DFT results

1. MnO6RaW [P312, trigonal], 6 GPa: PBEsol net magnetization 0.3 μB per atom
2. AlLa2Te [R-3m, rhombohedral]: SevenNet-l3i5 (machine-learned potential) (remark: doubtful: it relaxed to a cell whose proportions differ from the given one's by over 8%) volume per atom 35 Å³/atom
3. HfSe2Te2Zr [P-3m1, trigonal]: rev-vdW-DF2 density of electronic states g(E) within roughly 0.2 eV on either side of the Fermi level 0.268 states/eV per atom
4. Ga2IrNi2PtTi2 [P-4m2, tetragonal]: PBEsol density of electronic states g(E) within roughly 0.2 eV on either side of the Fermi level 0.856 states/eV per atom
5. AgCoCu5 [R3m, rhombohedral]: r2SCAN formation enthalpy 0.1 eV/atom
6. Lu2Ni2O7 [Fd-3m, cubic]: PBEsol (remark: doubtful: two programs disagree under PBEsol) Hill-averaged Poisson ratio 0.274, longitudinal sound speed in the polycrystalline material 6.561 km s⁻¹
7. CoIrAgCu [Pmm2]: PBEsol (remark: without LO-TO splitting) highest phonon wavenumber at q = 0 (without LO–TO splitting) 256 cm-1
8. Bi9Cd4Sr9 [Pbam, orthorhombic]: optB88-vdW density of electronic states g(E) within roughly 0.4 eV on either side of the Fermi level 0.297 states/eV per atom
9. As3Sc2Ti [P-3m1, trigonal]: MACE-MPA-0 (machine-learned potential) G_VRH 61.82 GPa, E_VRH 150.5 GPa, C11 162.6 GPa, C12 39.83 GPa, C13 58.87 GPa, C33 158.3 GPa
10. As3Ga2In2P [Cc, monoclinic], P1 site ordering, fraction of unlike pairs = 58%: PET-MAD-S 1.6 (machine-learned potential) energy difference ΔE with respect to the Cmm2 ordered configuration 4.900 meV atom⁻¹
11. AuTi2Zr2 [Cmmm, orthorhombic]: HSE06 volume per atom 20 Å³/atom
12. LaMn2 [Fd-3m, cubic]: HISS (remark: not the ground state) calculated energy band gap 0.0 eV
13. Al2GaNi4Y [R-3m, rhombohedral]: MACE-MPA-0 (machine-learned potential) bulk modulus K 108 GPa
14. H7NSSi2 [Cc, monoclinic], +1.5% (001) biaxial strain: r2SCAN+rVV10 (remark: doubtful) m_h* (harmonic average over directions) 1.854 m_0
15. AsBa4O6 [R-3c, rhombohedral]: MACE-MPA-0 (machine-learned potential) C44 29.22 GPa, Hill-averaged Poisson ratio 0.272, longitudinal sound speed in the polycrystalline material 4.293 km s⁻¹, polycrystalline shear wave velocity 2.404 km s⁻¹, Debye temperature Θ_D from the average sound velocity 301.6 K
16. Co4CuSc5 [P4/mmm, tetragonal]: SevenNet-0 (machine-learned potential) formation enthalpy -0.4 eV/atom
17. AlGa4N2Sb3 [R3m, rhombohedral]: PBEsol volume per atom 21 Å³/atom
18. C6H2Cl2O4 [P21/c]: r2SCAN+D3(BJ) volume per atom 12 Å³/atom [experiment: volume = 12.31 Å³/atom (100 K, diffraction)]
19. GaIrRhZn [F-43m, cubic]: PBEsol lowest optical-branch frequency at the BZ center (negative for an imaginary mode) 162.2 cm-1
20. Hf2IrSi2 [P4/mbm, tetragonal], strained +3% in shear between [100] and [001]: r2SCAN average nearest-neighbor distance 2.505 Å, shortest bond length from Hf to its first coordination sphere 2.679 Å, longest center-to-vertex distance in the Hf coordination polyhedron 3.273 Å
21. S2Se4W2Zr [P3m1, trigonal]: HSE06+D3(BJ) density of electronic states g(E) within roughly 0.2 eV on either side of the Fermi level 0.074 states/eV per atom
22. Cd7STe6 [I-4m2, tetragonal]: mBEEF m_h* (harmonic average over directions) 0.238 m_0
23. PuAl2 [Fd-3m]: r2SCAN (remark: not the ground state; doubtful; without LO-TO splitting) highest phonon wavenumber at q = 0 (without LO–TO splitting) 402 cm-1
24. C6H10INO2 [P-1, triclinic], 4 GPa: r2SCAN+D3(BJ) (remark: doubtful) m_e* 2.92 m_0